DFT results

Q: What does HSE06+D3(BJ) give for C12H8Br2CuN4 (No. 2)?
A: The net magnetic moment μ is 0.04 μ_B/atom.

Task: estimate the EAM (force field) result for Fe6PdPt (No. 12) (ordered, space group C2/m).
Answer: incompressibility 147 GPa

Task: estimate the r2SCAN+D3(BJ) result for GaGeSbSe (No. 156).
Answer: unit-cell edge length a 3.957 Å, c lattice constant 8.043 Å, density 5.224 g/cm^3 and nearest-neighbor distance averaged over all atoms 2.490 Å

Task: estimate the DFT-HSE06 result for 2H-AsIn (+3% strain applied along the [0001] axis).
Answer: calculated E_gap 0.28 eV
In experiments on AsIn (wurtzite, P63mc), the band gap is 0.48 eV (nanostructure, 10 K, polarized photocurrent spectroscopy).

Q: What does DFT-PBEsol give for pseudowollastonite-type O3SiSr (under biaxial strain of -0.5% in the (010) plane)?
A: The CBM effective mass is 0.45 m₀.

Q: What does vdW-DF-C09 give for Cl2P (No. 2)?
A: The CBM effective mass is 1.15 m₀.

Task: estimate the DFT-r2SCAN result for Li2MnS4Sn (No. 7).
Answer: cell volume per atom 22.1 Å^3/atom

Task: estimate the rev-vdW-DF2 result for SOCl2 (P21/m).
Answer: cell volume per atom 23.7 Å^3/atom